compound & space group & case & measured & method & remark & result \\
\hline
TaSiC$_{2}$ & P$\bar{4}$m2 & - & - & HSE06 & - & N(E) within ~0.4 eV of E$_{F}$ 0.204 states/eV per atom \\
TaV$_{2}$SnS$_{8}$ & P2/m & - & - & LDA & - & N(E) within ~0.4 eV of E$_{F}$ 0.594 states/eV per atom; spin polarisation of the electronic states near the Fermi level 47.66 %; maximum local spin moment 1.331 μB \\
Sr$_{2}$GaNbO$_{6}$ & I4/m & - & band gap = 3.8 eV (powder, diffuse reflectance) & PBEsol & - & computed E$_{g}$ 3.50 eV \\
MnAsSe & P2$_{1}$/c & (001)-oriented surface, 8.0 Å film & - & HSE06 & - & net spin moment 0.93 Bohr magnetons per atom \\
Cd$_{4}$Hg$_{2}$Se$_{5}$Te & Cm & neutral tellurium antisite on the selenium site (site 5 of 5), 36-atom cell & - & HSE06 & - & computed widest DOS gap near the Fermi level E$_{F}$ 0.755 eV; computed energy of the lowest unoccupied state relative to the highest occupied state 0.755 eV \\
Cu11Al & P-62m & Au substituting for Cu (site 4 of 4), 1 in 33 & - & r2SCAN & - & substitution energy -0.02 eV \\
InAlS$_{3}$ & C2/m & two-dimensional crystal, 2 layers & - & LDA & - & E$_{vac}$ − E$_{CBM}$ 5.30 eV \\
HfTiCr$_{4}$ & F$\bar{4}$3m & - & - & WC & - & N(E) within ~0.4 eV of E$_{F}$ 0.713 states/eV per atom \\
Ge$_{13}$Si$_{3}$ & Cm & manganese-on-silicon substitution (site 2 of 3), 1 in 12 & - & HSE06 & - & computed energy of the lowest unoccupied state relative to the highest occupied state 0.000 eV; cell spin magnetic moment 3.001 μB; maximum local spin moment 3.863 μB \\
Ti4Zr2C5 & C2/m & Nb substituting for Zr, 1 in 6 & - & PET-OMAD-S (machine-learned potential) & - & substitution energy 0.71 eV \\
CeRhPb & P$\bar{6}$2m & - & - & r2SCAN & - & N(E) within ~0.2 eV of E$_{F}$ 1.402 states/eV per atom; spin polarisation of the electronic states near the Fermi level 52.49 %; maximum local spin moment 0.714 μB \\
RhPt & P4/nmm & (100) surface, 10.9 Å film & - & HSE06 & - & electron work function 4.78 eV \\
Zn$_{3}$Mo$_{2}$O$_{9}$ & P2$_{1}$/m & arsenic-on-oxygen substitution (site 7 of 7), 1 in 18 & - & N12 & doubtful & computed widest DOS gap near the Fermi level E$_{F}$ 1.335 eV \\
Sc2Pd9Te & P4/mmm & Se substituting for Te, 1 in 4 & - & PET-OMAD-S (machine-learned potential) & - & substitution energy 0.61 eV \\
MgHfPt$_{2}$Sb$_{2}$ & I$\bar{4}$2d & - & - & PET-MAD-S 1.6 (machine-learned potential) & without LO-TO splitting & highest phonon wavenumber at q = 0 (without LO–TO splitting) 230 1/cm \\
CoCu$_{2}$Al$_{8}$ & C2/m & (001)-oriented surface, 5.0 Å film & - & vdW-DF-C09 & - & N(E) within ~0.2 eV of E$_{F}$ 0.408 states/eV per atom \\